- barium aluminum tantalate (space group No. 123): PBE mass density 7.234 g/cm³, mean nearest-neighbour distance 2.153 angstrom, unit-cell parameter a 4.041 angstrom, c-axis lattice parameter 8.134 angstrom, Al-site bond length averaged over the 6 nearest neighbours 2.039 angstrom
- cubic scandium(III) nitride, -1.2% uniaxial deformation along [110]: PBEsol mass density 4.431 g/cm³, mean nearest-neighbour distance 2.222 angstrom, d_min(Sc–first shell) 2.222 angstrom, longest Sc bond length in the first coordination shell 2.238 angstrom, mean transverse normal strain 0.230 %; vs experimental value: unstrained ScN (cubic, Fm-3m): density 4.21 g/cm³ (theoretical density)
- AlY₂BN₄ (space group No. 6): PBEsol mass density 5.076 g/cm³, mean nearest-neighbour distance 1.854 angstrom, unit-cell parameter a 3.412 angstrom, length of lattice vector b 3.713 angstrom, c-axis lattice parameter 7.050 angstrom, angle between the a and c axes of the conventional cell 95.73 deg
- AsSb3SeTe5 (space group Cm): PBE+D3(BJ) mass density 6.588 g/cm³, mean nearest-neighbour distance 2.902 angstrom, unit-cell parameter a 19.37 angstrom, length of lattice vector b 4.165 angstrom, c-axis lattice parameter 7.278 angstrom, angle between the a and c axes of the conventional cell 96.47 deg
- indium(II) telluride (space group No. 12): PBE+D3(BJ) mass density 6.596 g/cm³, mean nearest-neighbour distance 2.880 angstrom, unit-cell parameter a 12.39 angstrom, length of lattice vector b 4.454 angstrom, c-axis lattice parameter 4.712 angstrom, angle between the a and c axes of the conventional cell 110.2 deg; vs experimental value: InTe (tetragonal, I4/mcm): density 6.29 g/cm³
- YGa2InN4 (space group Pmm2): PBE mass density 6.954 g/cm³, mean nearest-neighbour distance 2.185 angstrom, unit-cell parameter a 3.187 angstrom, length of lattice vector b 4.704 angstrom, c-axis lattice parameter 6.358 angstrom, Ga-site bond length averaged over the 6 nearest neighbours 2.221 angstrom
- rock-salt CsF (space group Fm-3m): PBEsol mass density 4.777 g/cm³, mean nearest-neighbour distance 2.978 angstrom, unit-cell parameter a 5.955 angstrom, Cs-site bond length averaged over the 6 nearest neighbours 2.978 angstrom; vs experimental value: density 4.64 g/cm³ (single crystal), a = 6.014 Å (NaCl structure, 298 K)
- indium metal (space group No. 166): PBE mass density 6.906 g/cm³, mean nearest-neighbour distance 3.365 angstrom, unit-cell parameter a 3.412 angstrom, c-axis lattice parameter 24.65 angstrom, min. NN distance for In 3.356 angstrom; vs experimental value: In (distorted ccp, I4/mmm): density 7.31 g/cm³
- Ga₂NSb (space group No. 160): PBE mass density 5.748 g/cm³, mean nearest-neighbour distance 2.174 angstrom, unit-cell parameter a 3.712 angstrom, c-axis lattice parameter 19.99 angstrom, Sb-site bond length averaged over the 4 nearest neighbours 2.646 angstrom
- KMnI3 (space group P63/mmc): PBE mass density 3.971 g/cm³, mean nearest-neighbour distance 3.132 angstrom, unit-cell parameter a 8.158 angstrom, c-axis lattice parameter 6.888 angstrom, K-site bond length averaged over the 12 nearest neighbours 4.134 angstrom
- rocksalt yttrium monobismuthide: PBEsol mass density 8.157 g/cm³, mean nearest-neighbour distance 3.118 angstrom, unit-cell parameter a 6.237 angstrom, Bi-site bond length averaged over the 6 nearest neighbours 3.118 angstrom; vs experimental value: a = 6.261 Å
- CuPt-ordered GaAlAs2 (space group R3m): PBEsol mass density 4.483 g/cm³, mean nearest-neighbour distance 2.456 angstrom, unit-cell parameter a 4.013 angstrom, c-axis lattice parameter 19.65 angstrom, As-site bond length averaged over the 4 nearest neighbours 2.457 angstrom